DFT results

crystal & symmetry & case & method & result & observed \\
\hline
Al4Se3S2 & C2/m & - & r²SCAN & density of states within about 0.2 eV of the Fermi energy 0.224 states/eV per atom & - \\
hexagonal MnCoGe & - & ε_[11-20] = -1.5%, uniaxial & PBEsol & density of states within about 0.2 eV of the Fermi energy 0.764 states/eV per atom; spin polarisation in the vicinity of the Fermi level -8.39 %; max. atomic spin moment ms 2.435 μ_B; strain energy 2.144 meV per atom; uniaxial stress (tension positive) -3.929 GPa & MnCoGe (hexagonal Ni2In-type, P63/mmc): ordered moment 2.4 μB (for Mn, NMR) \\